- Sr-åkermanite (Sr2MgSi2O7) (P-421m): HISS computed largest gap near EF 7.301 eV, computed HOMO-LUMO gap 7.301 eV [expt.: optical gap = 7.0 eV (roughly, between 10 K and room temperature, from the excitation spectra of Eu²⁺)]
- ReNb3Se8 (Cm, no. 8): DFT (r2SCAN) computed energy gap 0.0 eV
- Sc2MnFeCGe2 (Cm): DFT-PBEsol E_form -0.6 eV/atom
- In5GaN6 (Cm), O substituting for N (site 6 of 6), 8.33% O: DFT-PBEsol computed HOMO-LUMO gap 0.000 eV
- Al3Ru6WTi2 (P-3m1, no. 164): SCAN+rVV10 electronic density of states near the Fermi level (within about 0.4 eV) 0.487 states/eV per atom
- VSiO3, (001)-oriented slab, approximately 10 Å thick, indexed in the ordered unit cell, with Se on the outermost O sites: hybrid DFT (HSE06) (remark: doubtful) computed energy gap 0.9 eV
- RuSb (Pnma), (010) surface, 3.8 Å film: DFT (r2SCAN) surface energy σ 1.0 J/m²
- MnCaAsH (P4/nmm, no. 129), neutral H vacancy defect, 32-site supercell, all Δμ = 0 relative to the elemental phases: DFT (LDA) (remark: doubtful: it includes the strain energy of another functional's geometry) formation energy E_f 0.9 eV
- Rh2Mg (Fd-3m, no. 227), Pb substitutional on Mg, Pb doping level: 6.25%: DFT-PBEsol electronic density of states near the Fermi level (within about 0.4 eV) 1.057 states/eV per atom
- Bi2Ir (C2/m, no. 12), (001) face, thickness t = 5.8 Å: DFT (r2SCAN) (remark: doubtful: the cells may differ in a second way, such as a distortion that only some of them made, so their differences needn't come from the stated change) workfunction 4.2 eV
- GaIn3P4 (I-42m, no. 121), (100) face, thickness t = 11.5 Å: DFT-PBEsol surface energy σ 1.0 J/m²
- LaIr2Al3 (Cmcm), (110) surface, 18.5 Å film: N12 (remark: doubtful: it includes the strain energy of another functional's geometry) surface energy σ 1.9 J/m²